Computed values

N<sub>3</sub>Ti<sub>3</sub>Zr (Cm) | isotropic Eliashberg theory in PBEsol | T<sub>c</sub> (isotropic Migdal–Eliashberg) 0.5 K
C<sub>6</sub>K (P6/mmm), spin-orbit: if heavy | isotropic Eliashberg theory in r2SCAN | T<sub>c</sub> (isotropic Migdal–Eliashberg) 6.7 K [experiment: C6K (phase not stated): superconducting temperature 1.5 K]
Ga<sub>3</sub>Zn (Cm), spin-orbit: if heavy | isotropic Eliashberg theory in r2SCAN | T<sub>c</sub> (isotropic Migdal–Eliashberg) 1.0 K
LaRhSi (P213) | isotropic Eliashberg theory in PBEsol | T<sub>c</sub> (isotropic Migdal–Eliashberg) 0.0 K [experiment: superconducting temperature 4.35 K (cubic)]
NaCl-type scandium monosulfide | isotropic Eliashberg theory in PBEsol | T<sub>c</sub> (isotropic Migdal–Eliashberg) 5.7 K [experiment: superconducting temperature 4.8 K (by specific heat, on a polycrystal)]
C<sub>3</sub>OTa<sub>2</sub>Ti<sub>2</sub> (R-3m), spin-orbit: if heavy | Eliashberg theory (on r2SCAN's linear response, with PBEsol's spin-orbit correction) | T<sub>c</sub> (isotropic Migdal–Eliashberg) 6.8 K | r2SCAN superconducting critical temperature from the anisotropic Eliashberg equations with any spin–orbit coupling (SOC) correction applied 7.3 K | total EPC strength 0.68 | logarithmic moment ω<sub>log</sub> of the Eliashberg spectral function at the r2SCAN level, after any spin-orbit correction 27.3 meV | γ (r2SCAN, with SOC correction if any) 12.16 mJ/(mol K²) | clean-limit London penetration depth (r2SCAN, with any spin-orbit correction) 45 nm
HoS (Fm-3m) | isotropic Eliashberg theory in PBEsol | T<sub>c</sub> (isotropic Migdal–Eliashberg) 2.2 K
GeTi<sub>3</sub> (Pm-3m) | isotropic Eliashberg theory in r2SCAN | T<sub>c</sub> (isotropic Migdal–Eliashberg) 3.0 K
trigonal barium disilicide (P-3m1), spin-orbit: if heavy | isotropic Eliashberg theory in r2SCAN | T<sub>c</sub> (isotropic Migdal–Eliashberg) 0.1 K [experiment: superconducting temperature 6.8 K (EuGe2 type, high-pressure-synthesised form)]